cubic PbZr₃O₄F₆ (Fm3̄m), at 12 GPa
functional: PET-OMAD-S (machine-learned potential)
atomic volume: 10.8 Å3/atom

GaAlP2 (Cm), +2.4% uniaxial strain along [010]
functional: GFN1-xTB (tight binding)
atomic volume: 22.2 Å3/atom

orthorhombic La₃Co₂Ga₅Sn₄ (Immm)
functional: PBE
atomic volume: 22.0 Å3/atom

CdZnO2 (R3m)
functional: WC
atomic volume: 13.8 Å3/atom

SiGe (I-4m2)
functional: PET-MAD-S 1.6 (machine-learned potential)
atomic volume: 16.9 Å3/atom

rhombohedral BaSrO₂ (R3̄m), -4.5% biaxial strain in the (0001) plane
functional: rigid-ion Morse (force field)
atomic volume: 17.9 Å3/atom

fluorite-type CuAl2 (Fm-3m)
functional: PET-MAD-S 1.6 (machine-learned potential)
atomic volume: 15.9 Å3/atom
measured: CuAl2 (I4/mcm): volume 14.96 Å³/atom (diffraction)

tetragonal CsPb₂Cl₅, at 3 GPa
functional: PBE
atomic volume: 27.3 Å3/atom
measured: CsPb2Cl5 (I4/mcm) at ambient pressure: volume 30.19 Å³/atom (223 K, diffraction)

orthorhombic TaIr₂WO₈ (Cmm2)
functional: PET-OMAD-S (machine-learned potential)
remark: doubtful: it relaxed to a cell whose proportions differ from the given one's by over 8%
atomic volume: 11.1 Å3/atom

monoclinic BiSbSe₃ (C2/m)
functional: PBE+D3(BJ)
atomic volume: 26.6 Å3/atom

B6As (R-3m)
functional: PBEsol
atomic volume: 9.2 Å3/atom

trigonal Zn₄S₃Se (P3m1)
functional: PET-OMat-S+D3(BJ) (machine-learned potential)
atomic volume: 20.2 Å3/atom

BaAl2SnO6 (R32), at 4 GPa
functional: revPBE
atomic volume: 11.3 Å3/atom

TiNi (P-6m2)
functional: AM05
atomic volume: 13.1 Å3/atom
measured: TiNi (P21/m): volume 13.64 Å³/atom (diffraction)

tetragonal FeIr₂Ni₄Ge (P4/mmm), -1% biaxial strain in the (100) plane
functional: MACE-MPA-0 (machine-learned potential)
atomic volume: 12.2 Å3/atom

delafossite ScCuO2 (R-3m)
functional: rigid-ion Morse (force field)
atomic volume: 12.7 Å3/atom
measured: volume 12.75 Å³/atom (diffraction)

trigonal MgZn₂S₃ (P3m1)
functional: LDA
atomic volume: 19.7 Å3/atom

orthorhombic TiW (Cmmm), -3% biaxial strain in the (001) plane
functional: PBE
atomic volume: 15.7 Å3/atom

orthorhombic Ti₃WSi₄ (Pmmm)
functional: PBE
atomic volume: 14.7 Å3/atom

rhombohedral calcium nitride bromide (R3̄m)
functional: PBEsol
atomic volume: 19.9 Å3/atom

trigonal Ge₄SiC₃ (P3m1)
functional: PET-OMAD-S (machine-learned potential)
atomic volume: 14.3 Å3/atom

orthorhombic Ba₃SrZr₂O₈ (Amm2), +3% uniaxial strain along [001]
functional: r2SCAN
atomic volume: 16.9 Å3/atom

orthorhombic Cd₅ZnP₂BiAs (Amm2), +3% biaxial strain in the (001) plane
functional: PBEsol
atomic volume: 25.6 Å3/atom

WPBr (P-6m2), at 1 GPa
functional: LDA
atomic volume: 17.1 Å3/atom